PET-OMat-S (machine-learned potential) predicts that ordered NaCl0.6I0.4 [#12] has a volume per atom of 27.9 Å^3/atom.
PET-OMat-S+D3(BJ) (machine-learned potential) gives a neutral Al vacancy (site 2 of 2) in InAl2BP4 [P3m1] (32-atom cell, from the pure elements) an E_form of 3.80 eV.
DFT-PBE predicts that Cu2InSb(11-20) surface [#187] (12.6 Å film) has a mean nearest-neighbor separation of 2.608 Å, a slab thickness between the outermost nuclei of 10.41 Å and a min. internuclear distance of 2.500 Å.
When undoped AlN (wurtzite, P63mc) is measured, the band gap is 6.2 eV (298 K). DFT-PBEsol gives a carbon substitutional on nitrogen in 2H-AlN (6.25% C) a theoretical largest eigenvalue gap in the neighborhood of the Fermi level of 3.422 eV and a theoretical HOMO-LUMO energy gap ΔEHL of 0.293 eV.
DFT-PBE gives F6KRbZn2 [#225] a static relative permittivity of 9.6.
DFT-PBE predicts that L12 Ni3Pt(111) surface (10.6 Å film) has a spin polarization around the Fermi energy of -72.09 % and a largest local magnetic moment (spin contribution) of 0.801 μ_B.
DFT-PBEsol predicts that AlGaO3(11-20) surface [#161] (4.9 Å film) has a mean nearest-neighbor separation of 1.834 Å, a slab thickness between the outermost nuclei of 4.259 Å and a min. internuclear distance of 1.758 Å.
DFT (r2SCAN) gives a platinum substitutional on cobalt in CoNiSi4 [#166] (1 in 4) a mean density of states in a window of roughly ±0.4 eV centred on EF of 0.163 states/eV per atom.
DFT-PBE predicts that MoO8Ta2V [#8] has a ΔEf of -2.35 eV/atom.
DFT (r2SCAN) predicts that a (001) thin film of O2Si (about 9 Å thick, with Se for the outermost O) has a theoretical bandgap energy of 2.79 eV.
As measured, AlNi (Pm-3m) has a volume of 11.96 Å³/atom (diffraction). PET-OMat-S (machine-learned potential) predicts that AlNi [#59] has a volume per atom of 12.5 Å^3/atom.
r²SCAN+rVV10 predicts that PtRu [#187] (remark: doubtful: it includes the strain energy of another functional's geometry) has a ΔEf of 0.14 eV/atom.
DFT-PBEsol predicts that Sn2GeSiO8 [P-1] has a mean Sn–neighbor distance (6 nearest neighbors) of 2.052 Å.
DFT-PBE gives C5GeSi6 [#8] a mean density of states in a window of roughly ±0.4 eV centred on EF of 0.102 states/eV per atom.
DFT-PBEsol predicts that orthorhombic P2W(010) surface (11.1 Å film) has a work function φ of 4.94 eV.
DFT-PBE gives P substituting for Te (site 4 of 5) in Pb4Zn2SeTe5 [Pm] (20% P) (remark: doubtful) a net spin magnetic moment per cell of 0.200 μ_B and a largest local magnetic moment (spin contribution) of 0.068 μ_B.
DFT-PBE predicts that GeLi2O3 [#36] (remark: doubtful: it includes the strain energy of another functional's geometry) has a ΔEf of -1.93 eV/atom.
DFT-PBE gives the (101) surface of PtCuAl4 [P4/mmm] (13.4 Å film) a mean density of states in a window of roughly ±0.2 eV centred on EF of 0.397 states/eV per atom.
DFT-PBEsol predicts that a vanadium substitutional on molybdenum in cubic Laves phase Mo2Zr (1 in 16) has a mean density of states in a window of roughly ±0.4 eV centred on EF of 0.647 states/eV per atom.
DFT (LDA) predicts that ordered Sc0.6In0.4N(100) surface [#12] (18.6 Å film) has a theoretical smallest direct gap of 0.375 eV.
PET-OMat-S (machine-learned potential) predicts that a gallium substitutional on tin in chalcopyrite Sb2SnZn (1 in 8) has a substitution energy E_sub of -0.05 eV.
DFT (r2SCAN) predicts that an iron substitutional on manganese (site 1 of 2) in Mn2O4Sr [#15] (1 in 8) (remark: doubtful: it includes the strain energy of another functional's geometry) has a substitution energy E_sub of 1.50 eV.
DFT-PBEsol predicts that Si11Sn [#1] has a volume per atom of 21.1 Å^3/atom.
DFT-PBEsol gives Cu substituting for Fe in BaFe2Al9 [P6/mmm] (16.7% Cu) (remark: doubtful) a mean density of states in a window of roughly ±0.4 eV centred on EF of 0.385 states/eV per atom.